First-principles data

| compound | symmetry | method | remark | result | observed |
|---|---|---|---|---|---|
| CrCuF6 | P2_1/c | r2SCAN+U | - | largest atomic moment 2.17 μB; magnetisation 0.13 T | - |
| ThCsI3 | Imm2 | r2SCAN+rVV10 | the magnetic order is undecided | largest atomic moment 0.44 μB; magnetisation 0.01 T; size of the spin polarisation at Fermi level 28 %; lead of parallel spins over the best other order -1.3 meV per magnetic atom | - |
| RuPdKF7 | C2/c | r2SCAN | - | largest atomic moment 1.33 μB; magnetisation 0.00 T; lead of parallel spins over the best other order -14 meV per magnetic atom | - |
| CrAuTe4 | P2/m | r2SCAN | - | largest atomic moment 3.17 μB; magnetisation 0.00 T; size of the spin polarisation at Fermi level 0.0 %; lead of parallel spins over the best other order -34 meV per magnetic atom | - |
| Ni3ZnO6 | R3 | r2SCAN+U | - | largest atomic moment 1.59 μB; magnetisation 0.25 T; lead of parallel spins over the best other order 10 meV per magnetic atom | - |
| TcZnCu2O6 | P-1 | r2SCAN | the magnetic order is undecided | largest atomic moment 0.58 μB; magnetisation 0.11 T; size of the spin polarisation at Fermi level 100 %; lead of parallel spins over the best other order 0.0 meV per magnetic atom | - |
| Ni3Mn2MgSi3 | Pnma | r2SCAN | - | largest atomic moment 3.32 μB; magnetisation 0.63 T; size of the spin polarisation at Fermi level 8 %; lead of parallel spins over the best other order 23 meV per magnetic atom | - |
| FeCrF6 | R-3 | HSE06 | - | largest atomic moment 4.14 μB; magnetisation 0.23 T; lead of parallel spins over the best other order -13 meV per magnetic atom | - |
| LuCmO3 | Cm | r2SCAN | - | largest atomic moment 6.34 μB; magnetisation 0.00 T; lead of parallel spins over the best other order -20 meV per magnetic atom | - |
| Co7Lu2 | R-3m | r2SCAN | - | largest atomic moment 1.87 μB; magnetisation 0.99 T; size of the spin polarisation at Fermi level 67 %; lead of parallel spins over the best other order 72 meV per magnetic atom | - |
| Yb2O2Se | P-3m1 | r2SCAN | the magnetic order is undecided | largest atomic moment 0.82 μB; magnetisation 0.25 T; size of the spin polarisation at Fermi level 84 %; lead of parallel spins over the best other order 4 meV per magnetic atom | ordered moment 1.6 μB (for Yb, 1.5 K) |
| FeCoF6 | P4_2nm | r2SCAN+U | - | largest atomic moment 4.05 μB; magnetisation 0.12 T; lead of parallel spins over the best other order -92.4 meV per magnetic atom | - |
| Co2Rb2O5 | R-3m | r2SCAN+U | - | largest atomic moment 2.78 μB; magnetisation 0.00 T; lead of parallel spins over the best other order -548.3 meV per magnetic atom | - |
| TcMnBa2O6 | Fm-3m | r2SCAN | - | largest atomic moment 2.63 μB; magnetisation 0.05 T; size of the spin polarisation at Fermi level 50 % | - |
| orthorhombic TiLaO3 | - | r2SCAN+U | - | largest atomic moment 0.65 μB; magnetisation 0.00 T; lead of parallel spins over the best other order -6 meV per magnetic atom | ordered moment 0.45 μB (for Ti, 10 K, G-type antiferromagnet, powder neutron diffraction); TiLaO3 (phase not stated): saturation moment per atom 0.0014 μB (polycrystal, 4.2 K, weak ferromagnet, approximate value) |
| RhSrF7 | P2_1 | r2SCAN | - | largest atomic moment 0.98 μB; magnetisation 0.00 T; lead of parallel spins over the best other order -4 meV per magnetic atom | - |
| FeLi2SbO6 | R3 | PBE | - | largest atomic moment 2.07 μB; magnetisation 0.00 T; lead of parallel spins over the best other order -8 meV per magnetic atom | - |
| CuNi2P2O8 | P-1 | r2SCAN+U | - | largest atomic moment 1.71 μB; magnetisation 0.00 T; lead of parallel spins over the best other order -12 meV per magnetic atom | - |
| MnO2 | Pbcn | r2SCAN+U | - | largest atomic moment 2.51 μB; magnetisation 0.00 T; lead of parallel spins over the best other order -13 meV per magnetic atom | MnO2 (rutile, P42/mnm): ordered moment 2.34 μB (for Mn, neutron scattering) |
| TcIrFe2O8 | P2 | r2SCAN | - | largest atomic moment 3.68 μB; magnetisation 0.00 T; size of the spin polarisation at Fermi level 99 %; lead of parallel spins over the best other order -68 meV per magnetic atom | - |
| SnMn2Li3As | P4mm | r2SCAN | - | largest atomic moment 4.00 μB; magnetisation 0.00 T; lead of parallel spins over the best other order -265.1 meV per magnetic atom | - |
| CrSc2Rb3O6 | C2/m | PBEsol | the magnetic order is undecided | largest atomic moment 2.40 μB; magnetisation 0.21 T; lead of parallel spins over the best other order 0.0 meV per magnetic atom | - |
| Al2Cr2V3C3 | R-3m | r2SCAN | - | largest atomic moment 1.70 μB; magnetisation 0.00 T; size of the spin polarisation at Fermi level 0.0 %; lead of parallel spins over the best other order -1 meV per magnetic atom | - |
| CuAgKO4 | C2/m | r2SCAN | - | largest atomic moment 0.18 μB; magnetisation 0.10 T; size of the spin polarisation at Fermi level 100 %; lead of parallel spins over the best other order 34 meV per magnetic atom | - |
| KMn3AsTe2 | Immm | r2SCAN | - | largest atomic moment 4.06 μB; magnetisation 0.00 T; lead of parallel spins over the best other order -376 meV per magnetic atom | - |
| MnNaGe | P4/nmm | r2SCAN | - | largest atomic moment 3.91 μB; magnetisation 0.70 T; size of the spin polarisation at Fermi level 12 %; lead of parallel spins over the best other order 16 meV per magnetic atom | - |
| Ga2Co15Ce2 | R-3m | r2SCAN | - | largest atomic moment 1.84 μB; magnetisation 1.04 T; size of the spin polarisation at Fermi level 55 % | - |
| PtCo2O6 | P-31m | r2SCAN | - | largest atomic moment 0.85 μB; magnetisation 0.00 T; lead of parallel spins over the best other order -84 meV per magnetic atom | - |
| TcCuBa2O6 | I4/mmm | r2SCAN | the magnetic order is undecided | largest atomic moment 0.59 μB; magnetisation 0.14 T; size of the spin polarisation at Fermi level 65 %; lead of parallel spins over the best other order 4 meV per magnetic atom | - |
| NiFeB | Fmmm | r2SCAN | - | largest atomic moment 2.33 μB; magnetisation 1.10 T; size of the spin polarisation at Fermi level 50 %; lead of parallel spins over the best other order 56 meV per magnetic atom | - |
| V2ZrLi2O5 | P-1 | r2SCAN | - | largest atomic moment 1.98 μB; lead of parallel spins over the best other order -300.6 meV per magnetic atom | - |
| MnNiSe2 | P-3m1 | r2SCAN | - | largest atomic moment 4.23 μB; magnetisation 0.49 T; lead of parallel spins over the best other order 109 meV per magnetic atom | - |